Simulation summary

| formula | space group | system | method | volume [Å³/atom] | experiment |
|---|---|---|---|---|---|
| TiSrO3 | P4mm | - | PET-MAD-S 1.6 (machine-learned potential) | 11.9 | TiSrO3 (Pm-3m): volume 11.91 Å³/atom (diffraction) |
| IrRu | P4/nmm | superlattice period 2 + 2 | DFT-PBE | 14.1 | - |
| SnSb | P6/mmm | superlattice period 1 + 1 | revPBE | 29.3 | SnSb (Fm-3m): volume 28.79 Å³/atom (diffraction) |
| LiAl3 | I4/mmm | - | DFT-r2SCAN | 16.0 | - |